Simulation summary

HfZrSnC (space group P-3m1, no. 164) by DFT-r2SCAN → mass density 9.397 g/cc, mean distance to the closest neighbouring atom 2.489 Å, a-axis length 3.358 Å, c lattice constant 14.49 Å, average Hf-site bond length (3 nearest neighbors) 2.289 Å
NbCo<sub>4</sub>Ag (space group F-43m, no. 216) by DFT-PBEsol → mass density 9.907 g/cc, mean distance to the closest neighbouring atom 2.482 Å, a-axis length 6.639 Å, average Ag-site bond length (16 nearest neighbors) 2.783 Å
Ti<sub>2</sub>HfZn (space group I4/mmm, no. 139) by DFT-r2SCAN → mass density 8.118 g/cc, mean distance to the closest neighbouring atom 2.840 Å, a-axis length 4.016 Å, c lattice constant 8.613 Å, average Hf-site bond length (12 nearest neighbors) 2.909 Å
La<sub>6</sub>As<sub>2</sub>SbBi<sub>2</sub>P (space group C2/m, no. 12) by DFT-r2SCAN → mass density 6.588 g/cc, mean distance to the closest neighbouring atom 3.130 Å, a-axis length 19.72 Å, cell length b 4.491 Å, c lattice constant 9.078 Å, β (conventional cell) 103.0 degrees
monoclinic Ga2SeTeS (space group Cc, No. 9) by DFT-r2SCAN → mass density 4.753 g/cc, mean distance to the closest neighbouring atom 2.403 Å, a-axis length 6.985 Å, cell length b 11.71 Å, c lattice constant 6.948 Å, β (conventional cell) 111.6 degrees
KNaSe (space group F-43m, no. 216) by DFT-PBEsol → mass density 2.463 g/cc, mean distance to the closest neighbouring atom 3.137 Å, mean bond length at the Na site for 4-fold coordination 3.137 Å, mean bond length at the K site for 4-fold coordination 3.137 Å
Sr<sub>2</sub>GeSe<sub>4</sub> (space group P2<sub>1</sub>/m, no. 11) by DFT-r2SCAN → mass density 4.646 g/cc, mean distance to the closest neighbouring atom 2.573 Å, a-axis length 7.050 Å, cell length b 7.045 Å, c lattice constant 8.521 Å, β (conventional cell) 107.8 degrees [experiment: Sr2GeSe4 (orthorhombic, Ama2): density 4.66 g/cm³ (calculated from lattice parameters)]
BaNiIn (space group P-6m2) by DFT-r2SCAN → mass density 5.962 g/cc, mean distance to the closest neighbouring atom 2.924 Å, a-axis length 4.490 Å, c lattice constant 4.959 Å, average In-site bond length (3 nearest neighbors) 2.592 Å
SrGeBr6 (space group Fm-3m) by DFT-r2SCAN → mass density 3.175 g/cc, mean distance to the closest neighbouring atom 2.552 Å, a-axis length 11.02 Å, avg. 1NN shell distance (Br site) 2.484 Å
BaGeAs<sub>2</sub>O<sub>8</sub> (space group C2/m, no. 12) by DFT-HSE06 → mass density 4.756 g/cc, mean distance to the closest neighbouring atom 1.786 Å, a-axis length 8.183 Å, cell length b 5.327 Å, c lattice constant 7.836 Å, β (conventional cell) 94.28 degrees
Ti3VC2Ga2 (space group P3m1) by DFT-r2SCAN → mass density 5.671 g/cc, mean distance to the closest neighbouring atom 2.250 Å, a-axis length 3.026 Å, c lattice constant 13.22 Å, average Ga-site bond length (12 nearest neighbors) 2.906 Å
NaLi<sub>2</sub>LaP<sub>2</sub> (space group P-3m1, no. 164) by DFT-r2SCAN → mass density 3.451 g/cc, mean distance to the closest neighbouring atom 2.686 Å, a-axis length 4.319 Å, c lattice constant 7.079 Å, average P-site bond length (10 nearest neighbors) 2.893 Å
PdNi<sub>2</sub>Tl (space group P4/mmm, no. 123) by DFT-r2SCAN → mass density 12.35 g/cc, mean distance to the closest neighbouring atom 2.710 Å, a-axis length 3.922 Å, c lattice constant 3.742 Å, average Tl-site bond length (12 nearest neighbors) 2.731 Å
CdMg2SO2 (space group Cm) by DFT-r2SCAN → mass density 3.931 g/cc, mean distance to the closest neighbouring atom 2.082 Å, a-axis length 18.30 Å, cell length b 3.577 Å, c lattice constant 5.997 Å, β (conventional cell) 104.3 degrees
CrFe2ScN (space group P4/mmm) by DFT-r2SCAN → mass density 6.139 g/cc, mean distance to the closest neighbouring atom 2.121 Å, a-axis length 3.924 Å, c lattice constant 3.911 Å, average Cr-site bond length (2 nearest neighbors) 1.955 Å
Cd<sub>2</sub>HgSeTe<sub>2</sub> (space group Cm, no. 8) by DFT-r2SCAN → mass density 6.348 g/cc, mean distance to the closest neighbouring atom 2.726 Å, a-axis length 15.06 Å, cell length b 4.552 Å, c lattice constant 6.404 Å, β (conventional cell) 115.2 degrees
In<sub>5</sub>N<sub>2</sub>PSbAs (space group Cm, no. 8) by DFT-r2SCAN → mass density 6.026 g/cc, mean distance to the closest neighbouring atom 2.363 Å, a-axis length 13.33 Å, cell length b 4.012 Å, c lattice constant 9.911 Å, β (conventional cell) 120.4 degrees
TiMoNi<sub>2</sub>Zn<sub>2</sub> (space group P-3m1, no. 164) by DFT-r2SCAN → mass density 8.385 g/cc, mean distance to the closest neighbouring atom 2.463 Å, a-axis length 4.225 Å, c lattice constant 5.021 Å, average Mo-site bond length (14 nearest neighbors) 2.705 Å
Al3BP3Sb (space group Pmm2) by DFT-r2SCAN → mass density 3.167 g/cc, mean distance to the closest neighbouring atom 2.319 Å, a-axis length 3.786 Å, cell length b 3.817 Å, c lattice constant 22.23 Å, average Sb-site bond length (4 nearest neighbors) 2.508 Å
CaMn<sub>2</sub>O<sub>5</sub> (space group Pmmn, no. 59) by DFT-PBEsol → mass density 4.238 g/cc, mean distance to the closest neighbouring atom 1.844 Å, a-axis length 3.633 Å, cell length b 11.28 Å, c lattice constant 4.396 Å, avg. 1NN shell distance (Mn site) 1.697 Å
Ge6S5Se (space group P-3m1) by DFT-r2SCAN → mass density 4.660 g/cc, mean distance to the closest neighbouring atom 2.710 Å, a-axis length 3.842 Å, c lattice constant 18.82 Å, average Ge-site bond length (6 nearest neighbors) 2.717 Å
Zn<sub>3</sub>CuO<sub>4</sub> (space group Pm-3m, no. 221) by r²SCAN+D3(BJ) → mass density 7.095 g/cc, mean distance to the closest neighbouring atom 2.116 Å, a-axis length 4.231 Å, mean bond length at the Zn site for 6-fold coordination 2.116 Å, mean bond length at the Cu site for 6-fold coordination 2.116 Å
Rb<sub>2</sub>ZnSe<sub>2</sub> (space group Ibam, no. 72) by DFT-HSE06 → mass density 3.991 g/cc, mean distance to the closest neighbouring atom 2.912 Å, a-axis length 7.225 Å, cell length b 13.75 Å, c lattice constant 6.604 Å, mean bond length at the Rb site for 8-fold coordination 3.552 Å
YGeNO2 (space group Imma) by DFT-HSE06 → mass density 6.473 g/cc, mean distance to the closest neighbouring atom 1.991 Å, a-axis length 5.293 Å, cell length b 7.394 Å, c lattice constant 5.442 Å, average Y-site bond length (11 nearest neighbors) 2.632 Å
LaCu2SiAs (space group I4mm) by DFT-r2SCAN → mass density 6.921 g/cc, mean distance to the closest neighbouring atom 2.544 Å, a-axis length 4.214 Å, c lattice constant 9.968 Å, average Cu-site bond length (4 nearest neighbors) 2.462 Å
MgSc<sub>2</sub>GeO<sub>6</sub> (space group R3, no. 146) by DFT-r2SCAN → mass density 4.435 g/cc, mean distance to the closest neighbouring atom 1.952 Å, a-axis length 5.169 Å, c lattice constant 13.73 Å, average Sc-site bond length (6 nearest neighbors) 2.125 Å
ZnPt (space group Pm-3m) by DFT-PBEsol → mass density 15.48 g/cc, mean distance to the closest neighbouring atom 2.628 Å, a-axis length 3.035 Å, average Zn-site bond length (8 nearest neighbors) 2.628 Å
L10 VRh by DFT-r2SCAN → mass density 9.533 g/cc, mean distance to the closest neighbouring atom 2.642 Å, a-axis length 2.720 Å, c lattice constant 3.623 Å, average Rh-site bond length (12 nearest neighbors) 2.668 Å [experiment: a = 2.749, c = 3.595 Å (diffraction)]
Hf<sub>4</sub>SnS<sub>6</sub>Se<sub>4</sub> (space group P3m1, no. 156) by r²SCAN+D3(BJ) → mass density 6.273 g/cc, mean distance to the closest neighbouring atom 2.582 Å, a-axis length 3.687 Å, c lattice constant 30.14 Å, average Sn-site bond length (6 nearest neighbors) 2.626 Å
Na2Ag3Br5 (space group C2/m) by DFT-r2SCAN → mass density 5.114 g/cc, mean distance to the closest neighbouring atom 2.905 Å, a-axis length 13.71 Å, cell length b 4.148 Å, c lattice constant 10.07 Å, β (conventional cell) 119.3 degrees
TaNiSi4 (space group R-3m) by DFT-r2SCAN → mass density 6.614 g/cc, mean distance to the closest neighbouring atom 2.349 Å, a-axis length 3.681 Å, c lattice constant 22.59 Å, average Ta-site bond length (8 nearest neighbors) 2.644 Å
ScTi2PdN (space group I4/mcm) by DFT-r2SCAN → mass density 5.984 g/cc, mean distance to the closest neighbouring atom 2.232 Å, a-axis length 5.697 Å, c lattice constant 8.930 Å, average Pd-site bond length (8 nearest neighbors) 2.769 Å